Simulation summary

compound; space group; case; functional; remark; result; measured
Nb₂W₈Mo; #12; -; PBEsol; -; "density of states within about 0.4 eV of the Fermi level 0.427 states/eV per atom; shear modulus (Hill average) 134.3 GPa; Young's modulus (Hill average) 349.2 GPa; Poisson's ratio (Hill average) 0.300; longitudinal speed of sound in a polycrystal 5.321 km/s; transverse speed of sound in a polycrystal 2.844 km/s"; -
gadolinium tetraboride; #127; -; HSE06; -; "density of states within about 0.4 eV of the Fermi level 0.097 states/eV per atom; spin polarisation near the Fermi level -9.09 %; largest spin moment on one atom 7.019 μB"; ordered moment = 7.14 μB (for Gd, give or take 0.17, at 2.2 K, by spherical neutron polarimetry, on a single crystal)
LuCuO3; Pnma; -; HSE06; -; calculated smallest direct gap 1.824 eV; -
LaPdAuIn; #160; -; SOGGA; -; density of states within about 0.4 eV of the Fermi level 0.570 states/eV per atom; -
Cu2Sb-type manganese aluminum germanide; #129; -; SOGGA; -; volume 14.3 Å³/atom; volume = 15.15 Å³/atom (diffraction)
Mg₂CdSe₃; #9; -; SevenNet-l3i5 (machine-learned potential); -; volume 28.0 Å³/atom; -
Ba2In2O5; Pmm2; Cd substituting for In (6-fold site), 12.5% Cd; PBEsol; doubtful; "net spin moment of the cell 0.104 μB; largest spin moment on one atom 0.015 μB"; -
BaPdI₄O₁₂; #1; F_O center (site 4 of 12), doped with 4.17% fluorine; r2SCAN; doubtful: the result may have an error that comes from the set-up or the analysis; largest spin moment on one atom 0.150 μB; -
Y₄TaN₅(1 1 0) surface; #79; 21.1-Å-thick slab; HSEsol; -; work function 2.61 eV; -
Bi₆Cu₂SiGeSe₁₄; #143; -; PBEsol; -; volume 24.7 Å³/atom; -
monoclinic aluminum niobate; #12; Mn_Nb center, 1 of 6 replaced; r2SCAN+rVV10; -; "net spin moment of the cell 2 μB; largest spin moment on one atom 1.877 μB"; -
Co2TlSe2; I4/mmm; -; PBEsol+SOC; -; "density of states within about 0.2 eV of the Fermi level 0.786 states/eV per atom; largest spin moment on one atom 0.697 μB; largest orbital moment on one atom, in size 0.028 μB"; ordered moment = 0.46 μB (for Co, incommensurate helical structure, moments in ab-plane, neutron diffraction)